First-principles data

Formula	Space group	Case	experiment	Functional	Theoretical energy band gap [eV]
KB3H3	Fm-3m	-	-	PBE+D3(BJ)	4.97
rutile GeO2	P42/mnm	-	band gap 4.68 eV (rutile)	HSE06@PBE	2.96
TaSi2	I4/mmm	(001) slab, 12.3-Å-thick slab	bulk TaSi2 (P6422): band gap 0 eV (a metal, no gap)	BLYP	0.00
CsInI2	P-3m1	(10-10) slab, 13.4-Å-thick slab	-	HSE06@PBE	3.12